Simulation summary

| Compound | Symmetry | System | Functional | Remark | Result | lab value |
|---|---|---|---|---|---|---|
| MnFeNi2 | I-4m2 | +3.6% biaxial strain in the (001) plane, other dimensions held | DFT (PBE) | not the ground state | magnetic moment per atom 1.84 μ_B/atom | - |
| scheelite SrWO4 | I41/a | at 6 GPa | DFT (PBE) | - | calculated electronic band gap 4.43 eV | - |
| SiPbN2F2 | #65 | at 2.5 GPa | DFT (PBE) | doubtful | electronic DOS in a window of about ±0.2 eV centered on the Fermi energy 0.697 states/eV per atom | - |
| AgBiI4 | #74 | shear strain of +4.5% between the [100] and [001] directions | DFT (PBE) | doubtful | harmonic mean of the directional hole effective masses 1.285 m₀ | - |
| BaAl2ZrO6 | R32 | - | r2SCAN meta-GGA | - | harmonic mean of the directional hole effective masses 1.052 m₀ | - |
| NbMn2Al | #225 | (001)-plane biaxial strain: +1% | SevenNet-0 (machine-learned potential) | - | average volume per atom 13.7 Å³ per atom | - |
| CdIn2SiO6 | #123 | at 16 GPa | DFT-LDA | - | electronic DOS in a window of about ±0.2 eV centered on the Fermi energy 0.207 states/eV per atom | - |
| NaTlO | #62 | at 8 GPa | r2SCAN+rVV10 | - | calculated electronic band gap 1.21 eV | - |
| In4As3P | #215 | - | MACE-MPA-0+D3(BJ) (machine-learned potential) | - | polycrystalline shear modulus in the Voigt-Reuss-Hill approximation 22.22 GPa; Hill-averaged Young's modulus 59.53 GPa; C11 78.04 GPa; C12 53.68 GPa; C44 33.21 GPa; Poisson's ratio (Voigt–Reuss–Hill average) 0.340 | - |
| Sr2RuNbO6 | #87 | (001)-plane biaxial strain: +0.75% | PBEsol+D3(BJ)-ATM | - | calculated electronic band gap 0.00 eV | - |
| CsAgO | I4/mmm | started as I-4m2 | PBEsol+D3(BJ) | doubtful: it includes the strain energy of another functional's geometry | energy per atom referenced to the I4/mmm structure 0.02 meV per atom | - |
| W4Se5Te3 | P3m1 | - | PBE+D3(BJ) | - | average volume per atom 21.4 Å³ per atom | - |
| Na3P | #225 | - | DFT (PBE) | - | minimum optical phonon frequency ω_min at the Γ point (imaginary modes negative) 104.7 1/cm | - |
| AgAuMn2As2 | #115 | fixed AgCuMn2As2 cell | DFT (PBE) | - | magnetic moment per atom 1.12 μ_B/atom | - |
| CsRbAgAuCl6 | #216 | - | DFT (PBEsol) | - | formation energy per atom -1.09 eV/atom | - |
| HfTiO4 | #47 | +1.5% uniaxial deformation along [010], cell otherwise fixed | DFT (PBE) | doubtful | effective mass of electrons 1.02 m₀ | - |
| Fe7Co | #71 | (001)-plane biaxial strain: -0.5% | DFT (PBEsol) | - | average volume per atom 10.9 Å³ per atom | - |
| Mg2CdZnS4 | #121 | - | mBJ | - | harmonic mean of the directional hole effective masses 0.732 m₀ | - |
| WMo | #67 | (100)-plane biaxial strain: +3% | r2SCAN meta-GGA | - | cell parameter a 3.098 Å; length of lattice vector b 4.614 Å; c-axis length 9.217 Å; mass density 14.10 g/cm³; nearest-neighbor distance averaged over all atoms 2.776 Å; shortest bond length from Mo to its first coordination sphere 2.776 Å | - |
| K2TaNbO6 | #123 | - | DFT-LDA | without LO-TO splitting | highest phonon wavenumber at q = 0 (without LO–TO splitting) 849 1/cm | - |
| Ga2AlN3 | P3m1 | +1% biaxial strain in the (0001) plane | HSE06@PBE | - | calculated minimum direct band gap 3.368 eV | Ga2AlN3 (alloy, P63mc): band gap 4.09 eV (film, photoluminescence peak) |
| HfSi4C5 | #156 | - | DFT (PBE) | - | harmonic mean of the directional hole effective masses 0.723 m₀ | - |
| ZrSi2N4 | #11 | - | PET-OMAD-S (machine-learned potential) | - | average volume per atom 12.4 Å³ per atom | - |
| SiC | P63/mmc | - | PET-OMat-S (machine-learned potential) | - | energy per atom referenced to the P3m1 structure 787.2 meV per atom | - |